First-principles data

1. cubic ordered Nb$_3$Al$_{0.5}$Ga$_{0.5}$ [Pm$\bar{3}$]: SevenNet-0 (machine-learned potential) volume 17.6 Å³ per atom
2. tetragonal Al4 Fe1 [I4/m]: DFT-PBEsol volume 13.8 Å³ per atom
3. tetragonal Al1 Co2 Cu1 [P4/mmm]: MACE-MPA-0 (machine-learned potential) volume 11.5 Å³ per atom
4. orthorhombic Cu1 O2 Sr1 [Cmcm], +2% axial strain in the [010] direction: MACE-MPA-0 (machine-learned potential) volume 14.0 Å³ per atom
5. orthorhombic La2 Ni1 Sb1 [Pnma]: DFT-r2SCAN volume 27.9 Å³ per atom
6. La2Cu6In [P-3m1]: DFT-r2SCAN volume 18.4 Å³ per atom
7. trigonal C1 Mo1 Sc1 [P3m1]: DFT-PBEsol volume 14.3 Å³ per atom
8. tetragonal Al1 Co1 Ge1 [P4$_2$/mmc]: DFT-r2SCAN volume 14.4 Å³ per atom
9. Au2CuAl4 [C2/m], at 1 GPa: DFT-r2SCAN (remark: doubtful: it relaxed to a cell whose proportions differ from the given one's by over 8%) volume 16.4 Å³ per atom
10. orthorhombic ordered ZnS$_{0.2}$Te$_{0.8}$ [Imm2]: PET-OMat-S+D3(BJ) (machine-learned potential) volume 26.2 Å³ per atom
11. chalcopyrite silver gallium sulfide, +2% axial strain in the [100] direction: DFT-PBEsol volume 21.0 Å³ per atom; vs experiment: unstrained AgGaS2 (I-42d): volume = 21.30 Å³/atom (diffraction)
12. trigonal C1 Ge1 Si4 [P3m1]: BEEF-vdW volume 17.8 Å³ per atom
13. trigonal Ca2 F2 Te1 [P$\bar{3}$m1], -1.5% (11$\bar{2}$0) biaxial strain: DFT-r2SCAN volume 20.5 Å³ per atom
14. orthorhombic Ag1 Ni2 Pt2 Ru3 [Pmm2]: DFT-PBEsol (remark: doubtful: it relaxed to a cell whose proportions differ from the given one's by over 8%) volume 13.4 Å³ per atom
15. WGaCl6 [F-43m]: DFT-HSE06 volume 29.2 Å³ per atom
16. cubic Cu3 Ge4 O12 Sr1 [Im$\bar{3}$], +2% (001) biaxial strain: PET-OMat-S (machine-learned potential) volume 10.3 Å³ per atom
17. tetragonal Ag1 Ti2 [I4/mmm], -2.25% axial strain in the [001] direction: DFT-HSE06 volume 17.1 Å³ per atom
18. trigonal Nb1 Se6 Sn2 Ta1 Te2 [P3m1]: rVV10 volume 26.2 Å³ per atom
19. tetragonal Ba1 C6 Ta4 [P4/mmm]: SevenNet-0 (machine-learned potential) volume 14.9 Å³ per atom
20. trigonal Be3 Hg3 Se1 Te5 [P3m1], -1% axial strain in the [0001] direction: MS-B86bl volume 27.8 Å³ per atom
21. Zr4Mn2Ir4NiPtAl4 [I-42m]: MACE-MPA-0 (machine-learned potential) volume 15.8 Å³ per atom
22. tetragonal Au1 Bi1 Ca1 [P4/nmm]: WC volume 26.6 Å³ per atom; vs experiment: Au1 Bi1 Ca1 (F-43m): volume = 26.80 Å³/atom (diffraction)
23. Cu3BiS4 [P-43m]: DFT-PBEsol volume 19.7 Å³ per atom
24. orthorhombic Ag2 Ca1 [Imma], -1% (001) biaxial strain: DFT-r2SCAN volume 22.9 Å³ per atom; vs experiment: unstrained Ag2 Ca1 (Imma): volume = 23.05 Å³/atom (diffraction)